| formula | space group | theory | computed band gap [eV] | lab value |
|---|---|---|---|---|
| RbPbF$_{3}$ | Pnma | DFT-HSE06 | 5.17 | - |
| 2H-WSe2 | P63/mmc | DD-r²SCANH with spin-orbit coupling | 1.46 | band gap 1.2 eV (layer-type) |
| KNaLiP | F-43m | DFT-HSE06 | 2.34 | - |
| NaAg$_{5}$F$_{4}$ | I4mm | DFT-HSE06 | 3.09 | - |
| CrO2F2 | P21/c | DFT-HSE06 | 4.21 | - |
| Li$_{2}$TeO$_{4}$ | Cmmm | r²SCAN+rVV10 | 2.77 | - |
| La$_{2}$CTe | R$\bar{3}$m | DFT-HSE06 | 0.20 | - |
| MgAl$_{2}$O$_{4}$ | Pmma | DFT-r2SCAN | 5.44 | - |
| LiSc$_{2}$NbO$_{6}$ | Pmn2$_{1}$ | DFT-HSE06 | 5.00 | - |
| CsLiHgSe$_{2}$ | I$\bar{4}$m2 | DFT-r2SCAN | 1.28 | - |
| LiCoAsO4 | Pc | DFT-PBE | 0.92 | - |
| LaCoO$_{2}$ | R$\bar{3}$m | r²SCANh | 2.12 | - |
| Mn$_{2}$TiS$_{6}$ | P$\bar{3}$m1 | r²SCAN+rVV10 | 0.15 | - |
| GdPt$_{2}$ | Imma | DFT-r2SCAN | 0.00 | - |
| GdNi$_{4}$Cd | F$\bar{4}$3m | DFT-r2SCAN | 0.00 | - |
| LiAuCl$_{2}$ | R$\bar{3}$m | DFT-HSE06 | 3.91 | - |
| NaF(BF$_{4}$) | P$\bar{1}$ | DFT-r2SCAN | 3.97 | - |
| KHPOF$_{5}$ | P2$_{1}$ | DFT-HSE06 | 8.00 | - |
| Ti2MoB2 | P4/mbm | DFT-r2SCAN | 0.00 | - |
| CsAuTe | Pmma | DFT-PBE | 1.24 | - |
| LiFeF4 | I41md | r²SCAN+U | 3.84 | - |
| KCr3As3 | P21/m | DFT-HSE06 | 0.00 | - |
| BaF$_{2}$ | P4/nmm | r²SCAN0 | 9.58 | BaF2 (Fm-3m): band gap 10.5 eV |
| kawazulite (Bi$_{2}$Te$_{2}$Se) | - | DFT-HSE06 | 0.76 | band gap 0.3 eV (n-type) |
| Co$_{2}$Ga$_{2}$Se$_{2}$S$_{3}$ | P$\bar{3}$m1 | DFT-r2SCAN | 1.05 | - |
| TlAsTeO6 | P-31c | DFT-HSE06 | 3.23 | - |
| AuI2Cl | P21/m | DFT-HSE06 | 1.54 | - |
| AlNbCl8 | Pmmn | r²SCAN+D4 | 2.41 | - |
| Pb$_{3}$Zn$_{3}$WSi$_{2}$O$_{12}$F$_{2}$ | P321 | DFT-HSE06 | 4.73 | - |
| HfCrSi | Pnma | DFT-r2SCAN | 0.00 | - |
| Cs$_{3}$MgBr$_{5}$ | I4/mcm | DFT-HSE06 | 5.17 | - |
| Ti$_{3}$N | P6$_{3}$22 | DFT-PBE | 0.00 | - |